DFT results

When Si (Fd-3m) is measured, the shear modulus is 66.2 GPa and the Poisson's ratio is 0.23 (substrate, approximate). When Si (cubic, Fd-3m) is measured, the Knoop hardness is 1150 kgf/mm² (298 K). When Si (diamond, Fd-3m) is measured, the Young's modulus is 160 GPa. Calculations on hexagonal diamond Si with DFT-LDA yield a shear modulus (Hill average) of 60.59 GPa, a Young's modulus (Hill average) of 149.5 GPa, an energy relative to the diamond structure of 10.89 meV/atom, a Poisson's ratio (Hill average) of 0.234 and a Vickers hardness (empirical estimate) of 9.149 GPa.
Calculations on Br3 Pb1 Rb1 (Pm-3m) (at 2 GPa) with PET-OMat-S (machine-learned potential) yield a shear modulus (Hill average) of 8.41 GPa, a Young's modulus (Hill average) of 22.88 GPa, an elastic constant C11 of 62.84 GPa, an elastic constant C12 of 9.44 GPa, an elastic constant C44 of 2.85 GPa and a Poisson's ratio (Hill average) of 0.360.
Calculations on Hf2 N4 Si1 (I-42d) with PET-OMAD-S+D3(BJ) (machine-learned potential) yield a shear modulus (Hill average) of 89.81 GPa, a Young's modulus (Hill average) of 233.9 GPa, an elastic constant C11 of 298.2 GPa, an elastic constant C12 of 155.1 GPa, an elastic constant C13 of 132.2 GPa and an elastic constant C33 of 341.8 GPa.
Calculations on ordered Sn0.2Si0.8C (P3m1) with PET-OMat-S (machine-learned potential) yield a shear modulus (Hill average) of 154.3 GPa, a Young's modulus (Hill average) of 359.4 GPa, an elastic constant C11 of 391.5 GPa, an elastic constant C12 of 81.07 GPa, an elastic constant C13 of 46.18 GPa and an elastic constant C33 of 478.9 GPa.
With MACE-MPA-0 (machine-learned potential), we obtain for Co3 Fe1 Ni3 Pd1 (P4mm) a shear modulus (Hill average) of 90.97 GPa, a Young's modulus (Hill average) of 235.0 GPa, an elastic constant C11 of 262.2 GPa, an elastic constant C12 of 143.7 GPa, an elastic constant C13 of 151.8 GPa and an elastic constant C33 of 274.7 GPa.
Calculations on Cd6 Se5 Te1 (P3m1) with PET-OMat-S (machine-learned potential) yield a shear modulus (Hill average) of 14.93 GPa, a Young's modulus (Hill average) of 40.01 GPa, an elastic constant C11 of 62.10 GPa, an elastic constant C12 of 33.15 GPa, an elastic constant C13 of 28.78 GPa and an elastic constant C33 of 70.78 GPa.
Calculations on chalcopyrite ZnSiAs2 (I-42d) with WC yield a shear modulus (Hill average) of 44.12 GPa, a Young's modulus (Hill average) of 112.5 GPa, an elastic constant C11 of 125.3 GPa, an elastic constant C12 of 63.79 GPa and an elastic constant C13 of 63.25 GPa.
Calculations on ordered Ga0.8Al0.2As (I-4) with PET-OMat-S (machine-learned potential) yield a shear modulus (Hill average) of 39.13 GPa, a Young's modulus (Hill average) of 96.64 GPa, a Poisson's ratio (Hill average) of 0.235, a Vickers hardness (empirical estimate) of 5.908 GPa, a longitudinal speed of sound in a polycrystal of 4.874 km/s and a transverse speed of sound in a polycrystal of 2.869 km/s.
Calculations on Ge2 Mg1 O6 Zn1 (R3) with SevenNet-l3i5 (machine-learned potential) yield a shear modulus (Hill average) of 70.52 GPa, a Young's modulus (Hill average) of 184.6 GPa, an elastic constant C11 of 316.3 GPa, an elastic constant C12 of 133.5 GPa, an elastic constant C13 of 78.54 GPa and an elastic constant C33 of 254.6 GPa.
Calculations on Mg2SSe (P-4m2) with DFT (PBEsol) yield a shear modulus (Hill average) of 16.48 GPa, a Young's modulus (Hill average) of 44.79 GPa, an elastic constant C11 of 81.24 GPa, an elastic constant C12 of 31.18 GPa and an elastic constant C13 of 46.96 GPa.
With SevenNet-l3i5 (machine-learned potential), we obtain for ordered CuBr0.5I0.5 (Pmc21) (on the lattice of Cu2ClI) a shear modulus (Hill average) of 9.99 GPa and a Young's modulus (Hill average) of 28.36 GPa.
With PET-OMat-S (machine-learned potential), we obtain for L10 TaIr a shear modulus (Hill average) of 99.73 GPa, a Young's modulus (Hill average) of 265.4 GPa, a Poisson's ratio (Hill average) of 0.330, a longitudinal speed of sound in a polycrystal of 4.529 km/s, a transverse speed of sound in a polycrystal of 2.279 km/s and an elastic Debye temperature of 301.1 K.
With PET-OMat-S (machine-learned potential), we obtain for Hg4 Sc1 Y3 (Im-3m) a shear modulus (Hill average) of 27.31 GPa, a Young's modulus (Hill average) of 71.93 GPa, an elastic constant C11 of 89.45 GPa, an elastic constant C12 of 53.36 GPa and an elastic constant C44 of 36.07 GPa.
Calculations on Cd1 Hg1 Te3 Zn1 (Imm2) with DFT (PBEsol) yield a shear modulus (Hill average) of 16.45 GPa, a Young's modulus (Hill average) of 43.92 GPa, a Poisson's ratio (Hill average) of 0.335, a longitudinal speed of sound in a polycrystal of 3.181 km/s and a transverse speed of sound in a polycrystal of 1.585 km/s.
Experiment gives HgTe (F-43m) a shear modulus of 14.7 GPa and a Young's modulus of 39.4 GPa (290 K, Hill average from single-crystal stiffnesses). Calculations on cinnabar HgTe with PET-MAD-S 1.6+D3(BJ) (machine-learned potential) yield a shear modulus (Hill average) of 12.98 GPa, a Young's modulus (Hill average) of 32.07 GPa, an elastic constant C11 of 32.97 GPa, an elastic constant C12 of 6.31 GPa, an elastic constant C13 of 16.45 GPa and an elastic constant C33 of 45.06 GPa.
Calculations on Ba1 Hf2 O6 Sr1 (Cmmm) with MACE-MPA-0 (machine-learned potential) yield a shear modulus (Hill average) of 93.96 GPa, a Young's modulus (Hill average) of 234.1 GPa, a Poisson's ratio (Hill average) of 0.246, a longitudinal speed of sound in a polycrystal of 5.991 km/s, a transverse speed of sound in a polycrystal of 3.478 km/s and an elastic Debye temperature of 471.3 K.
Calculations on In2 Pd1 Pt1 (C2/m) with PET-OMAD-S (machine-learned potential) yield a shear modulus (Hill average) of 26.82 GPa, a Young's modulus (Hill average) of 75.19 GPa, a Poisson's ratio (Hill average) of 0.402, a longitudinal speed of sound in a polycrystal of 3.629 km/s, a transverse speed of sound in a polycrystal of 1.470 km/s and an elastic Debye temperature of 189.9 K.
With PET-MAD-S 1.6 (machine-learned potential), we obtain for Al1 As1 In2 P2 (P-3m1) a shear modulus (Hill average) of 43.49 GPa, a Young's modulus (Hill average) of 110.8 GPa, an elastic constant C11 of 139.2 GPa, an elastic constant C12 of 54.74 GPa, an elastic constant C13 of 54.09 GPa and an elastic constant C33 of 130.0 GPa.
With DFT-LDA, we obtain for cubic Li3Bi (Fm-3m) a shear modulus (Hill average) of 27.06 GPa, a Young's modulus (Hill average) of 63.97 GPa, an elastic constant C11 of 48.28 GPa, an elastic constant C12 of 26.16 GPa and an elastic constant C44 of 48.49 GPa.
Calculations on TiIn3O6 (R3) with PET-OMat-S (machine-learned potential) yield a shear modulus (Hill average) of 54.03 GPa, a Young's modulus (Hill average) of 142.9 GPa, an elastic constant C11 of 240.2 GPa, an elastic constant C12 of 122.5 GPa, an elastic constant C13 of 84.74 GPa and an elastic constant C33 of 172.8 GPa.
With Stillinger-Weber (force field), we obtain for ordered Cd0.5Hg0.5S (P3m1) a shear modulus (Hill average) of 32.36 GPa, a Young's modulus (Hill average) of 83.21 GPa, an elastic constant C11 of 110.1 GPa, an elastic constant C12 of 43.61 GPa, an elastic constant C13 of 39.87 GPa and an elastic constant C33 of 115.4 GPa.
With DFT (r2SCAN), we obtain for cotunnite-type BaH2 a shear modulus (Hill average) of 18.24 GPa, a Young's modulus (Hill average) of 45.86 GPa, a Poisson's ratio (Hill average) of 0.257, a longitudinal speed of sound in a polycrystal of 3.652 km/s and a transverse speed of sound in a polycrystal of 2.087 km/s.
Calculations on CaZnAsI (R3m) with PET-MAD-S 1.6+D3(BJ) (machine-learned potential) (remark: doubtful: it relaxed to a cell whose proportions differ from the given one's by over 8%) yield a shear modulus (Hill average) of 13.28 GPa, a Young's modulus (Hill average) of 34.59 GPa, an elastic constant C11 of 92.06 GPa, an elastic constant C12 of 22.74 GPa, an elastic constant C13 of 7.06 GPa and an elastic constant C33 of 36.57 GPa.
With MACE-MPA-0+D3(BJ) (machine-learned potential), we obtain for Mg4GeSiO8 (F-43m) a shear modulus (Hill average) of 105.7 GPa, a Young's modulus (Hill average) of 261.1 GPa, an elastic constant C11 of 286.8 GPa, an elastic constant C12 of 103.1 GPa, an elastic constant C44 of 116.1 GPa and a Poisson's ratio (Hill average) of 0.235.